At the DFT-PBEsol level, ordered Cd2Sn0.5Si0.5O4 in F-43m, no. 216 shows an atomic volume of 12.9 Å3/atom.

At the DFT-PBEsol level, the (11-20) surface of RbGdS2 in R-3m, no. 166 (6.1 Å thick) shows a largest atomic spin magnetic moment of 6.772 Bohr magnetons.

At the DFT (r2SCAN) level, InAl5As6 in P-3m1, no. 164 shows a density of states within about 0.4 eV of the Fermi energy of 0.209 states/eV per atom.

At the DFT-PBEsol level, a neutral Si vacancy in SnSiO4 in Cmmm (under +0.8% of biaxial strain in the (001) plane ({001} on the underlying tetragonal axes), 24-atom cell) shows a total spin magnetic moment of the cell of 3.97 Bohr magnetons and a largest atomic spin magnetic moment of 0.490 Bohr magnetons.

According to DFT-PBE, a B atom occupying a N lattice site (site 3 of 4) in ordered W0.5Mo0.5N in P3m1, no. 156 (6.25% B substitution) has a density of states within about 0.4 eV of the Fermi energy of 0.365 states/eV per atom.

At the DFT-PBE level, VO2 in Pnma, no. 62 shows a net magnetization of 0.33 μB/atom.

When GeO2 (P42/mnm) is measured, the volume is 9.20 Å³/atom (diffraction). At the rigid-ion Morse (force field) level, GeO2 in I41/amd, no. 141 shows an atomic volume of 20.8 Å3/atom.

According to LAK, the (11-20) surface of Mg3P2 in P-3m1, no. 164 (12.4 Å thick) has an electron affinity of 2.91 eV.